| Formula | Space group | System | Method | Remark | Calculated band gap [eV] | measured |
|---|---|---|---|---|---|---|
| hexagonal ordered W0.5Mo0.5Se2 | P-6m2 | at 4.5 GPa | GW (G0W0@PBE) | - | 0.9 | W0.5Mo0.5Se2 (monolayer, P63/mmc): optical gap = 1.57 eV (monolayer, 300 K, photoluminescence) |
| rhombohedral ordered Mg0.5Zn0.5O | R-3m | +2% biaxial strain in the (0001) plane | GLLB-SC | - | 4.4 | Mg0.5Zn0.5O (alloy, P63mc): band gap = 4.5 eV (film) |
| LiNbO3-type LiO3Ta | - | - | HSE06@PBE | - | 5.6 | optical gap = 4.64 eV (single crystal, optical absorption) |
| rock-salt SnTe | Fm-3m | - | HSE06 | doubtful: the cell's symmetry or starting geometry may have kept it from a lower structure | 0.4 | band gap = 0.18 eV (NaCl type, at L) |
| tetragonal ordered CsPbCl1.5Br1.5 | P-4m2 | - | HSE06@PBE | - | 2.2 | CsPbCl1.5Br1.5 (alloy, Pnma): band gap = 2.72 eV |
| orthorhombic ordered Al0.75Ga0.25Sb0.5As0.5 | Fmm2 | - | HSE06@PBE | - | 1.1 | - |
| AgAu3C8 | Amm2 | on the lattice of AgAu3O8 | LDA | - | 0.0 | - |
| cuprite (Cu2O) | - | +6.75% shear strain between [001] and [110] | HSE06+D3(BJ) | - | 2.0 | unstrained Cu2O (Pn-3m): band gap = 2.0 eV (bulk) |
| orthorhombic HfS4Sn | Cmmm | -2.4% biaxial strain in the (001) plane | PBE | - | 0.0 | - |
| trigonal NbS2Se4Ti2 | P3m1 | - | LDA | - | 0.0 | - |
| zinc-blende AlAs | - | +1.5% uniaxial strain along [111] | HSE06@PBE | - | 2.0 | unstrained AlAs (cubic, F-43m): band gap = 2.16 eV (indirect) |
| rhombohedral N2RuZr | R-3m | at 10 GPa | PBE | - | 0.4 | - |